DFT results

Within GGA-PBEsol, Al3InN4 (space group P63mc, #186) (+3% biaxial strain in the (0001) plane, other dimensions held) is found to have an avg. NN distance rNN of 1.962 angstrom, a distance from indium to the closest atom in its first coordination shell of 2.159 angstrom and a largest In–ligand distance in the first coordination shell of 2.210 angstrom.
Within PW91, RbLaCuO3 (space group Imm2, #44) (at 6 GPa) is found to have an average DOS within approximately ±0.2 eV of the Fermi level of 0.160 states/eV per atom.
Within HSE06@PBE, an atomically thin sheet of W2MoTe2SSe3 (+1.5% biaxial strain in its plane) (remark: doubtful) is found to have an electron affinity (EA) of 3.42 eV.
magnesium germanium nitride (space group P3m1, #156) was studied in GGA-PBE, where its mass density equals 4.213 g/cc, its avg. NN distance rNN equals 1.892 angstrom, its a equals 3.244 angstrom, its c lattice constant equals 5.405 angstrom and its mean bond length between the Mg site and its 4 nearest neighbours equals 2.044 angstrom. When MgGeN2 (Pna21) is measured, the density is 4.41 g/cm³ (X-ray density, X-ray powder diffraction).
Within LDA (VWN), WReS4 (space group P-6m2, #187) is found to have an average DOS within approximately ±0.2 eV of the Fermi level of 0.622 states/eV per atom and a largest local spin magnetic moment μ_spin of 0.000 Bohr magnetons.
NbTaC2 (space group P4/mmm, #123) was studied in PET-OMat-S (machine-learned potential), where its volume equals 11.3 Å3/atom.
Within GGA-PBE, Co2NI (space group P-4m2, #115) is found to have a volume of 16.5 Å3/atom.
Li2NbVO6 (space group R3) (on the lattice of Li2NbBiO6) was studied in GGA-PBEsol, where its avg. NN distance rNN equals 1.881 angstrom and its mean bond length between the V site and its 6 nearest neighbours equals 1.957 angstrom.
Within PW91, IrCo2Al (space group P4/mmm, #123) (remark: doubtful) is found to have a total magnetic moment per atom of 0.16 μB/atom.
Within GGA-PBE, Nb9Co4Ge (space group I4/mcm, #140) is found to have a largest local spin magnetic moment μ_spin of 0.000 Bohr magnetons.
Within PET-OMat-S (machine-learned potential), Fe6AlPN2 (space group I-42m, #121) is found to have a formation energy of -0.27 eV per atom.
Within GGA-PBE, Ag2ZnC4N4S4 (space group C2/c, #15) (+0.75% uniaxial strain along [100]) is found to have a calculated minimum direct band gap of 3.174 eV.
In2GaAlP2As2 (space group Pm) (+3.6% biaxial strain in the (010) plane) was studied in GGA-PBE, where its calculated band-gap energy equals 0.00 eV.
n = 2 Ruddlesden–Popper Sr3Ti2O7 was studied in GGA-PBE, where its volume equals 13.2 Å3/atom. In experiments on it, the volume is 12.92 Å³/atom (diffraction).
Within DFT-LDA, rock-salt magnesia (+3% uniaxial strain along [111], other dimensions held) is found to have an average electron effective mass of 0.35 m0.
Within GGA-PBEsol, Au3CuSn4 (space group P-3m1, #164) is found to have a volume of 21.4 Å3/atom.
Zr3Si3N8 (space group R3, #146) (+1% uniaxial strain along [0001]) was studied in MACE-MPA-0+D3(BJ) (machine-learned potential), where its volume equals 11.6 Å3/atom.
Within r²SCAN, SnPbGe2 (space group Cm, #8) is found to have a mass density of 6.474 g/cc, an avg. NN distance rNN of 2.679 angstrom, an a of 16.32 angstrom, a length of lattice vector b of 4.393 angstrom, a c lattice constant of 10.51 angstrom and a lattice angle β of the conventional cell of 105.7 °.
Within GGA-PBE, Sr2AgAuSb2 (space group P-6m2, #187) is found to have a volume of 29.0 Å3/atom.
VMgAs (space group Fmm2) was studied in GGA-PBEsol, where its formation energy equals -0.15 eV per atom.
trigonal tellurium (+1.2% uniaxial strain along [0001]) was studied in r²SCAN (remark: without LO-TO splitting), where its highest phonon wavenumber at q = 0 (without LO–TO splitting) equals 140 cm-1. When unstrained Te (P3221) is measured, the highest zone-centre phonon is 142 cm⁻¹ (Raman).
Within DFT-LDA, GePt3S4 (space group Pmmm, #47) (on the lattice of SnPt3S4) is found to have an average DOS within approximately ±0.2 eV of the Fermi level of 0.280 states/eV per atom.
ScAlO3 (space group R3c) (at 2.5 GPa) was studied in GGA-PBEsol, where its relative change in volume ΔV/V0 equals -1.306 %.
GaAl2N3 (space group P3m1, #156) (+2% biaxial strain in the (0001) plane) was studied in PBE+D3(BJ), where its volume equals 11.3 Å3/atom.